Computed values

YScIrZn [F-43m]; HSE06; calculated band gap 0.00 eV
ordered Pd2Ge0.5Si0.5 [No. 99]; HSE06; calculated band gap 0.00 eV
Ge5C3 [Cm]; HSE06; calculated band gap 0.00 eV
CsYHgBr6 [No. 149], at 1 GPa; HISS; calculated band gap 3.60 eV
Cs2KAuF6 [Fm-3m]; HSE06 (remark: doubtful: a missing or small moment may come from starting with too little spin, or none); calculated band gap 0.00 eV
Sc2AsS [R-3m]; HSE06; calculated band gap 0.00 eV
Au6BSn2 [Fm-3m]; GAM; calculated band gap 0.00 eV
MnGaGe [No. 129]; HISS; calculated band gap 0.00 eV
Ba2Ni2In [No. 166]; PBEsol; calculated band gap 0.00 eV
BN [Fmm2], +1% biaxial strain in the (010) plane; r2SCAN; calculated band gap 3.85 eV [experimental value: unstrained BN (phase not stated): band gap = 6.0 eV (indirect)]
LaMnCoGe2 [No. 119]; HSE06; calculated band gap 0.00 eV
PtAl [No. 221], on the lattice of PtCu; r2SCAN+SOC; calculated band gap 0.00 eV [experimental value: unstrained PtAl (P213): band gap = 0 eV (a metal, no gap)]
ordered Cd0.6Hg0.4Se0.4Te0.6 [No. 160]; HISS; calculated band gap 0.79 eV
Sc2MnFeAu8 [No. 139]; r2SCAN+rVV10; calculated band gap 0.00 eV
Ge2STe3 [Cm]; HSE06+D3(BJ); calculated band gap 0.30 eV
SrAl2O4 [No. 5], -1.5% biaxial strain in the (010) plane; HSE06; calculated band gap 6.00 eV [experimental value: unstrained SrAl2O4 (P21): optical gap = 6.5 eV (onset of fundamental absorption in VUV spectra)]
Ti3CuB4 [No. 47]; PBEsol; calculated band gap 0.00 eV
ScZrGe2As2 [P4mm]; r2SCAN; calculated band gap 0.00 eV
CoPtSe4 [No. 10], +1.5% uniaxial strain along [010]; rVV10; calculated band gap 0.00 eV
Ru3AlNi2 [P3m1]; PBEsol+DMFT; calculated band gap 0.00 eV
In2TeS4 [No. 12]; rev-vdW-DF2; calculated band gap 0.67 eV
wolframite-type InNbO4, at 8 GPa; DD-RSH-CAM; calculated band gap 6.25 eV
ordered YSc0.5In0.5N2 [No. 99], +2% biaxial strain in the (001) plane, other dimensions held; SCAN0; calculated band gap 2.51 eV
LaZrNi2Ge2 [No. 164]; HSEsol+SOC; calculated band gap 0.00 eV
HfSn2Se6 [No. 12], on the lattice of TiSn2Se6; optB88-vdW (remark: doubtful: the gap is so narrow that the bands may be crossed or inverted); calculated band gap 0.06 eV
Zr2ZnGe [No. 123]; optB86b-vdW; calculated band gap 0.00 eV
ScTa3Nb4 [P4/mmm]; HISS; calculated band gap 0.00 eV
Cu2HgSiSe4 [I-42m], -4.5% biaxial strain in the (001) plane; HSE06; calculated band gap 1.29 eV
WSeTe [No. 12], -3% biaxial strain in the (100) plane, other dimensions held; HSE06+D3(BJ); calculated band gap 0.00 eV
WSi [No. 129], +2% uniaxial strain along [100]; HSE06; calculated band gap 0.00 eV
V3Mo2 [No. 69]; HSEsol; calculated band gap 0.00 eV
ordered BaZn2Al0.5Ga0.5Pb [No. 38]; HSE06; calculated band gap 0.00 eV